Calculated properties

compound  symmetry  case  functional  remark  result  experiment
Sc4Os3In  P4/mmm  -  r²SCAN  -  total magnetic moment per atom 0.00 μB per atom  -
NiRhSnTe  P21/m, No. 11  -  r²SCAN  -  cell volume per atom 18.4 Å^3/atom  -
In2(CN2)3  R-3c, No. 167  -  DD-r²SCANH with spin-orbit coupling  -  theoretical bandgap energy 4.50 eV  -
Tl2SrTe2  R-3m  start: r²SCAN  G0W0 from r²SCAN  -  min. Eg^dir (G0W0, r2SCAN start) 2.34 eV; offset of the smallest direct gap above the band gap in G0W0 starting from r2SCAN 0.43 eV  -
Al3Ti8N7  R-3m, No. 166  -  r²SCAN  -  mass per unit volume 4.75 g/cm³; energy relative to competing phases 35 meV atom⁻¹; E_coh 6.15 eV/atom; N(EF) 0.18 per eV per atom  -
UB6O12  R-3  -  r²SCAN  -  mass per unit volume 3.75 g/cm³; energy relative to competing phases 71 meV atom⁻¹; E_coh 6.67 eV/atom  -
RbV4O10  P-1  -  PBE0  -  theoretical bandgap energy 2.73 eV  -
AgIn23Sb8S48  Pm  -  HSEsol  -  total magnetic moment per atom 0.00 μB per atom  -
Sn2O3  Pca21, No. 29  -  QSGW with the vertex  -  fundamental gap from vertex-corrected quasiparticle self-consistent GW 3.15 eV; vertex-corrected QSGW direct band gap 3.52 eV  -
SrCuSi  Immm, No. 71  -  r²SCAN  -  mass per unit volume 4.38 g/cm³; energy relative to competing phases 67 meV atom⁻¹; E_coh 3.80 eV/atom; N(EF) 0.48 per eV per atom  -
GdIn23As8Se24  Cm, No. 8  -  r²SCAN+rVV10  -  theoretical bandgap energy 0.49 eV  -
fischesserite Ag3AuSe2  -  -  HSE  -  theoretical smallest direct gap 0.93 eV; theoretical electronic band gap Eg with SOC included 0.95 eV  band gap = 0.9 eV (powder, diffuse reflectance)
(001) Er3O3SeCl surface  P4/nmm, No. 129  -  r²SCAN+rVV10  4f levels left out  E_vac − E_VBM 6.11 eV  -
Ba24In15SbP32  P1, No. 1  -  HSEsol  -  total magnetic moment per atom 0.00 μB per atom  -
La2ZrO5  Pnma, No. 62  -  HSE  -  formation energy per atom -3.59 eV/atom  -
GdAg8Hg15ZnB7Se32  P2, No. 3  -  r²SCAN+rVV10  -  formation energy per atom -0.24 eV/atom  -
(110) Nowotny–Juza LiMgAs surface  -  -  r²SCAN+rVV10  -  E_vac − E_VBM 4.76 eV  -
(100) In4GeS3 surface  I4/mmm, No. 139  -  r²SCAN  -  specific surface energy 0.33 J/m^2  -
La2BeB7  P4bm, No. 100  -  r²SCAN  -  mass per unit volume 5.12 g/cm³; energy relative to competing phases 69 meV atom⁻¹; E_coh 5.99 eV/atom; N(EF) 0.17 per eV per atom  -
Ag3Hg(AsO4)Te  P212121, No. 19  -  r²SCAN  -  total magnetic moment per atom 0.00 μB per atom  -
Sc2GaAlTe6  P21/m  interstitial H  r²SCAN, against HSE06's band edges  -  donor level below the CBM 0.97 eV; deepest defect energy level (above the VBM or below the CBM, whichever is closer) 0.50 eV; acceptor level above the VBM 0.50 eV; formation energy of H_i⁺ at the VBM 1.30 eV  -
YOs  Pm-3m, No. 221  -  r²SCAN  -  formation energy per atom -0.01 eV/atom  -
NaB4C2N3  C2/c, No. 15  neutral N vacancy, N-rich limit  r²SCAN  -  defect formation enthalpy ΔHf 7.03 eV  -
Sr7Ag24BeF48  P1, No. 1  -  r²SCAN  the magnetic order is undecided  total magnetic moment per atom 0.00 μB per atom  -